DFT results

According to HSEsol, RuO4 in C2/c (+0.75% biaxial strain in the (100) plane) has a theoretical bandgap of 3.50 eV.

At the DFT (LDA) level, Au3Ag3Sn2 in P4mm (at 10 GPa) shows a theoretical bandgap of 0.00 eV.

According to PBE0, trigonal MgGeZnO3 in P3m1 (in the unit cell of MgCdZnO3) has a theoretical bandgap of 2.35 eV.

In experiments on unstrained La2O3 (P-3m1), the band gap is 5.5 eV. At the GW (G0W0 from PBE) level, hexagonal La2O3 in P-3m1 (under uniaxial strain of +2% in the [0001] direction) shows a theoretical bandgap of 5.53 eV.

According to DFT (LDA), tetragonal Pd2NBr in P42 has a theoretical bandgap of 0.00 eV.

Measurements on SiC (P63mc) find a band gap of 3.33 eV (2H). At the DFT-r2SCAN level, 2H-SiC shows a theoretical bandgap of 2.64 eV.

According to DFT-HSE06, tetragonal TlGaAl2Sb4 in P-4m2 has a theoretical bandgap of 0.41 eV.

Experimentally, P3N5 (amorphous) has an optical gap of 5.1 eV (film, approximate value). At the DFT-r2SCAN level, γ-P3N5 (under uniaxial strain of -3.6% in the [001] direction) shows a theoretical bandgap of 3.32 eV.

Experimentally, BN (F-43m) has a band gap of 6.4 eV (zincblende, 300 K, indirect). According to PBE0, zinc blende BN has a theoretical bandgap of 6.62 eV.

According to HSE06@PBE, Mg3Hg3S5Se in P3m1 has a theoretical bandgap of 0.96 eV.

At the DFT-PBEsol level, orthorhombic In2B2P3As in Pmm2 shows a theoretical bandgap of 0.00 eV.

At the DFT-PBE level, monoclinic HfZrTi2S8 in Pm shows a theoretical bandgap of 0.50 eV.

Experiment gives NaCl (Fm-3m) a band gap of 8.8 eV (cubic). According to HSE06@PBE, NaCl has a theoretical bandgap of 6.51 eV.

As measured, WMoS2Se2 (alloy, P63/mmc) has an optical gap of 1.74 eV (nanostructure, UV-Vis absorbance). According to GW (G0W0 from PBE), hexagonal WMoS2Se2 in P-6m2 (under biaxial strain of +1% in the (0001) plane, other dimensions fixed) has a theoretical bandgap of 1.13 eV.

At the DFT-PBE level, InAlPAs in P3m1 (+4.5% uniaxial strain along [11-20]) shows a theoretical bandgap of 0.44 eV.

According to PW91, trigonal ordered Cd0.5Zn0.5S in P3m1 has a theoretical bandgap of 1.27 eV.